| Crystal | Symmetry | System | experiment | Theory | Remark | Result |
|---|---|---|---|---|---|---|
| IrW | P4/mmm, #123 | - | - | r2SCAN | - | density of states within about 0.2 eV of the Fermi level 0.396 states/eV per atom; mean Fermi velocity 8.431 10⁵ m/s |
| ordered Mg₀.₅Zn₀.₅Se | Cm, #8 | neutral Vac_{Se} (site 2 of 8), 32 atoms per supercell, pure elements as reference | - | HSE06 | doubtful: it includes the strain energy of another functional's geometry | formation energy 4.04 eV |
| Li₆O₆U (101̄1) surface | R3̄m, #166 | 15.5 Å thick layer | - | HSE06 | - | mean distance to the nearest neighbour 1.933 Å; distance between the film's outermost nuclei 13.68 Å; shortest distance between two atoms 1.877 Å |
| Ta5Mo2 | - | (0001) film, about 13 Å thick ({111} on the underlying cubic axes), with W for the outermost Ta | - | MS0 | - | work function 4.13 eV |
| Y2NiZn | Fm-3m | (110) surface, 4.8 Å film | - | r2SCAN | - | surface energy 1.06 J/m2 |
| Br₆Li₂Pt | P3̄1m, #162 | 2D sheet, thickness of 3 layers | - | HSE06+D3 | - | ionization energy 7.84 eV |
| Ca₂Pd₆Sb₃ | P6̄2m, #189 | - | - | PET-OMat-S (machine-learned potential) | - | lowest optical phonon at the zone centre (negative if imaginary) 52.63 cm⁻¹ |
| CGeSi₂ (010) surface | C2/m, #12 | 3.5 Å thick layer | - | HSE06 | doubtful: it includes the strain energy of another functional's geometry | surface energy 0.66 J/m2 |
| YbNbO4 | I41/amd | - | - | HSE06+BSE | - | binding energy of the lowest direct exciton 0.827 eV; energy of the lowest bright exciton 5.077 eV; refractive index at 589 nm with excitons 2.056 |
| Zr4AuGa | P4/mcc | neutral Ga interstitial, 24-atom cell, from the pure elements | - | PET-OMat-S (machine-learned potential) | - | formation energy 1.25 eV |
| RbNa2Bi | Fm-3m | (110) surface, 11.3 Å film | - | HISS | - | electron affinity 2.36 eV |
| NiRu₂Sc₃ (110) surface | P4/mmm, #123 | 6.7 Å thick layer | - | HSE06 | doubtful: it includes the strain energy of another functional's geometry | surface energy 2.07 J/m2 |
| Mg3RhPd2Ga3 | P-62m | - | - | HSE06 | - | density of states within about 0.4 eV of the Fermi level 0.334 states/eV per atom |
| P₄Re₃ | P1̄, #2 | neutral Vac_{P} (next to 5 Re), cell size N_atoms = 35 | - | PBEsol | - | density of states within about 0.4 eV of the Fermi level 0.448 states/eV per atom |
| SiTe₄Tl₂Zn | I4̄2m, #121 | - | - | PBEsol | - | formation energy -0.24 eV/atom |
| Y3RuGa3Ge2 | P-62m | (10-10) surface, 6.0 Å film | - | PET-OMAD-S (machine-learned potential) | - | surface energy 1.24 J/m2 |
| AlAsIn₃N₂P | P1, #1 | - | - | PBEsol | - | calculated band gap 0.00 eV |
| Al₂Li₄S₃Se₅Tl₂ | P1, #1 | - | - | PBEsol | - | volume 23.6 Å³/atom |
| fluorite-type In₂Pt | - | Fe_{In}, 1 out of 16 | - | r2SCAN | - | density of states within about 0.4 eV of the Fermi level 0.436 states/eV per atom; spin polarisation near the Fermi level -14.31 %; largest spin moment on one atom 3.440 μB |
| I₄MoOTl | C2, #5 | 2D sheet, thickness of 2 layers | - | HISS | not the ground state | net magnetic moment 0.14 μB/atom |
| Hf4TiSSe9 | Cm | sheet, 1 layer | - | r2SCAN+rVV10 | - | ionization energy 5.85 eV |
| La4Sc | I4/mmm | (101) surface, 10.7 Å film | - | r2SCAN+SOC | - | density of states within about 0.2 eV of the Fermi level 1.610 states/eV per atom |
| As₂Ge₂KNa (112̄0) surface | P3m1, #156 | 7.6 Å thick layer | - | PBEsol+D3(BJ) | - | ionization energy 3.11 eV |
| Ag₂Al₇La₃ | R3̄m, #166 | - | - | PBEsol | - | density of states within about 0.4 eV of the Fermi level 0.428 states/eV per atom |
| C₄Ta₂Ti₃ | C2/m, #12 | - | - | r2SCAN | - | formation energy -0.94 eV/atom |
| Al₃Ca₂Ga₄Zn | P4̄m2, #115 | Ag_{Zn}, 1 out of 4 | - | HSE06 | - | density of states within about 0.4 eV of the Fermi level 0.185 states/eV per atom |
| cation-ordered wurtzite N₄WZn₃ | - | Au_{Zn} (site 2 of 2), 1 out of 12 | undoped N4WZn3 (Pmn21): band gap = 4.0 eV (powder, diffuse reflectance) | HSE06 | - | calculated widest gap near the Fermi level 2.204 eV; calculated gap between filled and empty levels 0.871 eV; net spin moment of the cell 1 μB; largest spin moment on one atom 0.300 μB |
| YWN3 | Pm | Si substituting for N (site 2 of 3), 1 in 21 | - | r2SCAN | - | substitution energy 3.11 eV |
| AlCu₂ (101̄0) surface | P3̄m1, #164 | 7.1 Å thick layer | - | PBEsol | doubtful: the cells may differ in a second way, such as a distortion that only some of them made, so their differences needn't come from the stated change | density of states within about 0.2 eV of the Fermi level 0.291 states/eV per atom |
| InLiO₇P₂ | P2₁, #4 | - | - | PBEsol+D3(BJ) | - | calculated widest gap near the Fermi level 4.085 eV; calculated gap between filled and empty levels 4.085 eV |
| Pd5BiSe | P4/mmm | neutral Bi vacancy, 28-atom cell | - | LDA | doubtful: the average over energy may be far from the value at the Fermi level itself, and can even change the other way | density of states within about 0.4 eV of the Fermi level 0.592 states/eV per atom |
| CuNiSbS3 | P212121 | (010) surface, 11.1 Å film | - | HSE06 | - | calculated smallest direct gap 1.302 eV |